Calculated properties

## EuPd2Ge2 in P4/nmm, +1.5% biaxial strain in the (110) plane
PBE results
remark: doubtful
density of states within about 0.2 eV of the Fermi level: 1.097 states/eV per atom
spin polarisation near the Fermi level: 54.66 %

## CaCu5-type Ni₅La in P6/mmm, +1.6% isotropic strain within the (0001) plane
PBE results
density of states within about 0.2 eV of the Fermi level: 1.020 states/eV per atom
spin polarisation near the Fermi level: -26.11 %
largest spin moment on one atom: 0.310 μB

## tetragonal AgTiHf in I4mm
r2SCAN results
density of states within about 0.2 eV of the Fermi level: 0.417 states/eV per atom
mean Fermi velocity: 4.482 10⁵ m/s

## CuGaAl in F-43m
optB86b-vdW results
density of states within about 0.2 eV of the Fermi level: 0.292 states/eV per atom
mean Fermi velocity: 11.56 10⁵ m/s

## monoclinic RuPt₅Ge₂Si in Pm
PBE results
density of states within about 0.2 eV of the Fermi level: 0.544 states/eV per atom

## hexagonal ZrHf in P6̄m2
r2SCAN results
density of states within about 0.2 eV of the Fermi level: 0.751 states/eV per atom
mean Fermi velocity: 3.737 10⁵ m/s

## AlB2N2P in Imm2, -1.2% biaxial strain in the (001) plane
PBE+D3(BJ) results
density of states within about 0.2 eV of the Fermi level: 0.093 states/eV per atom

## trigonal MoZrN₂ in P3̄m1
rev-vdW-DF2 results
density of states within about 0.2 eV of the Fermi level: 0.328 states/eV per atom
mean Fermi velocity: 3.536 10⁵ m/s

## hexagonal MoP in P6̄m2, +3.6% biaxial strain parallel to (0001), zero out-of-plane strain
PBEsol results
density of states within about 0.2 eV of the Fermi level: 0.477 states/eV per atom
mean Fermi velocity: 5.318 10⁵ m/s
energy relative to the unstrained cell: 51.97 meV/atom
mean in-plane stress, positive in tension: 15.20 GPa

## tetragonal TaWO₄ in I4̄m2, 12 GPa, relaxed from the F₂₂₂ structure
PBE results
density of states within about 0.2 eV of the Fermi level: 0.206 states/eV per atom

## rhombohedral HgPbSeTe in R3m
r2SCAN results
density of states within about 0.2 eV of the Fermi level: 0.112 states/eV per atom

## Ag in Fm-3m
rSCAN results
density of states within about 0.2 eV of the Fermi level: 0.257 states/eV per atom
mean Fermi velocity: 14.76 10⁵ m/s

## face-centered cubic Pt
PBEsol results
density of states within about 0.2 eV of the Fermi level: 1.767 states/eV per atom
mean Fermi velocity: 4.371 10⁵ m/s
shear modulus (Hill average): 65.73 GPa
Young's modulus (Hill average): 183.3 GPa
elastic constant C11: 359.8 GPa
elastic constant C12: 255.2 GPa
observed: shear modulus = 61 GPa (fcc), Young's modulus = 168 GPa (fcc), C11 = 347 GPa (cubic, single crystal, 298 K), C12 = 251 GPa (cubic, single crystal, 298 K)

## hexagonal Co₃Ti₃Ge₂Si in P6̄, +1% isotropic strain within the (0001) plane
r2SCAN results
density of states within about 0.2 eV of the Fermi level: 0.750 states/eV per atom
energy relative to the unstrained cell: 2.251 meV/atom
mean in-plane stress, positive in tension: 2.785 GPa

## cubic Hg₃Cu₃P₄ in P4̄3m
PBE results
density of states within about 0.2 eV of the Fermi level: 0.637 states/eV per atom

## trigonal WTaSSe₃ in P3m1, +1.5% biaxial strain parallel to (0001), zero out-of-plane strain
PBE+D3(BJ) results
density of states within about 0.2 eV of the Fermi level: 0.446 states/eV per atom
energy relative to the unstrained cell: 6.462 meV/atom
mean in-plane stress, positive in tension: 3.409 GPa

## tetragonal Pd₂Pt in I4/mmm, -2% strain applied along the [100] axis
PBE results
density of states within about 0.2 eV of the Fermi level: 2.092 states/eV per atom
energy relative to the unstrained cell: 3.533 meV/atom
uniaxial stress, positive in tension: -3.879 GPa

## monoclinic SnTiTe₄ in P2/m, -2% strain applied along the [010] axis
PBE results
density of states within about 0.2 eV of the Fermi level: 0.524 states/eV per atom

## anti-CdI2-type Ti₂O, -1.5% isotropic strain within the (0001) plane
SCAN results
density of states within about 0.2 eV of the Fermi level: 0.337 states/eV per atom

## TiNbGe2Si2 in C2
LAK results
density of states within about 0.2 eV of the Fermi level: 0.248 states/eV per atom

## hexagonal CrB₂ in P6/mmm, using the MoB₂ cell parameters
r2SCAN results
density of states within about 0.2 eV of the Fermi level: 0.344 states/eV per atom
mean Fermi velocity: 4.098 10⁵ m/s
spin polarisation near the Fermi level: 48.84 %
largest spin moment on one atom: 2.428 μB
observed: unstrained CrB2 (hexagonal C32 (AlB2-type), P6/mmm): ordered moment = 0.5 μB (single crystal, for Cr, neutron scattering)

## trigonal SiBiI in P3m1
rev-vdW-DF2 results
density of states within about 0.2 eV of the Fermi level: 0.582 states/eV per atom
mean Fermi velocity: 5.468 10⁵ m/s

## rhombohedral Hg₂AsI in R3m
LDA results
density of states within about 0.2 eV of the Fermi level: 0.101 states/eV per atom

## NiSn4 in Ccce
r2SCAN results
density of states within about 0.2 eV of the Fermi level: 0.379 states/eV per atom

## hexagonal V₃Si in P6₃/mmc
rSCAN results
density of states within about 0.2 eV of the Fermi level: 0.817 states/eV per atom
spin polarisation near the Fermi level: -22.87 %
largest spin moment on one atom: 0.326 μB

## rhombohedral Zr₂NSe in R3̄m
LDA results
density of states within about 0.2 eV of the Fermi level: 0.393 states/eV per atom
mean Fermi velocity: 5.162 10⁵ m/s

## Nb2CSb in P63/mmc, on the lattice of Nb2CAs
LDA results
density of states within about 0.2 eV of the Fermi level: 0.375 states/eV per atom

## Ge5Si2C in P3m1
PBEsol results
remark: doubtful
density of states within about 0.2 eV of the Fermi level: 0.067 states/eV per atom

## cubic HfSb in Pm3̄m
r2SCAN results
density of states within about 0.2 eV of the Fermi level: 0.996 states/eV per atom
mean Fermi velocity: 4.908 10⁵ m/s

## MgSiSb2 in P4/mmm
rSCAN results
density of states within about 0.2 eV of the Fermi level: 0.500 states/eV per atom

## MoSi4C5 in P3m1
PBEsol results
density of states within about 0.2 eV of the Fermi level: 0.164 states/eV per atom

## B2 TaRu in Pm3̄m
LDA results
density of states within about 0.2 eV of the Fermi level: 1.446 states/eV per atom
mean Fermi velocity: 3.259 10⁵ m/s